cubic antiperovskite Ca₃GeO / LDA / B_0: 71 GPa
WNbSe₂Te₂ (space group P3m1), biaxially strained by -0.5% in the (0001) plane / rev-vdW-DF2 / strain energy: 0.677 meV/atom / ⟨σ_∥⟩ (tension positive): -0.825 GPa
Rb2NbBr2I4 (space group C2/m), +1% uniaxial strain along [100] / r2SCAN / V/N: 39.4 A^3/atom
PbI₂ (lead iodide), isolated sheet, both in-plane lattice constants changed by -1% / LDA / IP: 6.31 eV
Al₅Ni₄Ti (space group P4/mmm) / PBEsol / B_0: 157 GPa
Ni (space group Pm-3n) / r2SCAN / power reflection coefficient at 589 nm: 58.89 % / real part of the complex refractive index at 589 nm: 2.723 / absorption index k at 589 nm: 3.554 / real part of the complex refractive index at 193 nm: 1.044 / absorption index k at 193 nm: 2.119 [expt.: Ni (Fm-3m): refractive index 1.79 (at 589 nm, bulk sample)]
InPd₄Mn₃ (space group I4/mmm) / PBEsol (remark: not the ground state) / electronic DOS in a window of about ±0.2 eV centered on the Fermi energy: 0.498 states/eV per atom / DOS spin polarization near E_F: -37.17 % / maximum local spin moment: 3.883 μ_B / MAE (positive for easy axis): -0.096 meV/atom / MAE per unit volume (positive for easy-axis anisotropy): -1.029 MJ/m³ / orbital magnetic moment μ_L of the most magnetic species: 0.012 μ_B
SnHgSe2 (space group P4/mmm) / PBEsol / computed bandgap energy: 0.00 eV
AlRu₉ (space group P6̄m2), biaxially strained by -0.5% in the (112̄0) plane / MS1 / electronic DOS in a window of about ±0.2 eV centered on the Fermi energy: 0.740 states/eV per atom
C₈H₃₂B₆CrO₂ (space group P2₁/c), under an applied pressure of 1.5 GPa / r²SCAN+rVV10 (remark: not the ground state; doubtful: the cells may be in different spin or electronic states, so their differences needn't come from the stated change) / average electron effective mass: 6.23 m₀
C₁₀H₆B₂F₄N₄ (space group C2/m), under an applied pressure of 6 GPa / r²SCAN+D3(BJ) / unit-cell edge length a: 10.44 angstrom / b: 8.867 angstrom / unit cell dimension c: 4.923 angstrom / ρ_calc: 2.115 g/cm³ / nearest-neighbor distance averaged over all atoms: 1.215 angstrom / shortest bond length from H to its first coordination sphere: 1.058 angstrom [expt.: C10H6B2F4N4 (C2/m): a = 10.974, b = 9.604, c = 5.526 Å (295 K, X-ray diffraction, on the paper's own axes)]
Mg₂Cd₅STe₆ (space group Cm) / PET-OMat-S+D3(BJ) (machine-learned potential) / ΔH_f: -0.53 eV/atom
Nb₂Li₂Se₃S (space group P3m1) / PET-OMAD-S (machine-learned potential) / elastic stiffness coefficient c44: 40.23 GPa / Poisson's ratio (Voigt–Reuss–Hill average): 0.240 / longitudinal sound speed in the polycrystalline material: 4.769 km s⁻¹ / transverse acoustic velocity v_T in polycrystalline form: 2.791 km s⁻¹ / Θ_D (elastic): 357.8 K
Ba₃SeO₆ (space group R3̄) / PBEsol / V/N: 15.6 A^3/atom
AuRh₃ (space group Pm3̄m) / WC / electronic DOS in a window of about ±0.2 eV centered on the Fermi energy: 1.998 states/eV per atom / average Fermi velocity: 2.850 10⁵ m/s
Zn₃Pb₂Se₃Te₂ (space group R3m), under an applied pressure of 1 GPa / HSE06 / computed minimum direct band gap: 1.681 eV
Ca₂TeF₂ (space group P3̄m1), biaxially strained by -1% in the (112̄0) plane / PBEsol (remark: doubtful) / hole effective mass m_h* harmonically averaged over directions: 0.580 m₀
AlScSi₂ (space group P3̄m1) / PBEsol / ΔH_f: -0.39 eV/atom
Pt₃Na₂O₄ (space group Immm) / TASK / hole effective mass m_h* harmonically averaged over directions: 0.478 m₀
SnHgLi₂S₂Te₂ (space group P1) / PBEsol+D3 (remark: doubtful: it includes the strain energy of another functional's geometry) / energy relative to the Fmm2 ordering: 62.33 meV/atom
cubic SrTiO3 (space group Pm-3m), +1.5% shear strain between [001] and [110] / OFR2 / computed minimum direct band gap: 2.265 eV [expt.: unstrained SrTiO3 (cubic perovskite, Pm-3m): smallest direct gap 3.75 eV]
HfTiNbGa (space group P4mm), on the lattice of HfTiNbSn / PBEsol / B_0: 90 GPa
AgCuY₂Se₄ (space group Pm), biaxially strained by -2.4% in the (001) plane / r2SCAN (remark: doubtful) / average electron effective mass: 0.73 m₀
TiCsS₂ (space group R3m) / r2SCAN (remark: doubtful) / electronic DOS in a window of about ±0.2 eV centered on the Fermi energy: 0.344 states/eV per atom / average Fermi velocity: 1.997 10⁵ m/s
Magnéli phase Ti₉O₁₇ / r2SCAN / distance from oxygen to the furthest atom in its first coordination sphere: 2.169 angstrom
Sn₂Cd₃SeTe₄ (space group Imm2) / PBEsol / computed bandgap energy: 0.00 eV
Pb₂SrBaS₄ (space group P2/m), cell parameters taken from BaSrPb₂Se₄ / r2SCAN / B_0: 32 GPa
Os₃YB₂ (space group P6/mmm) / HSE12s / V/N: 13.1 A^3/atom
TaCoIrAl5 (space group Pmm2) / r²SCAN+rVV10 / ΔH_f: -0.40 eV/atom
Co₆FePd (space group Cmmm) / HSE03 / electronic DOS in a window of about ±0.2 eV centered on the Fermi energy: 0.351 states/eV per atom / DOS spin polarization near E_F: -35.55 % / maximum local spin moment: 3.368 μ_B
Al₃GaBN₅ (space group R3m) / mBJ / average electron effective mass: 0.45 m₀
Rb2NaP (space group P63/mmc) / BLYP+D3(BJ) / elastic stiffness coefficient c33: 27.06 GPa / elastic stiffness coefficient c44: 11.33 GPa / Poisson's ratio (Voigt–Reuss–Hill average): 0.242 / longitudinal sound speed in the polycrystalline material: 3.357 km s⁻¹ / transverse acoustic velocity v_T in polycrystalline form: 1.958 km s⁻¹ / Θ_D (elastic): 203.8 K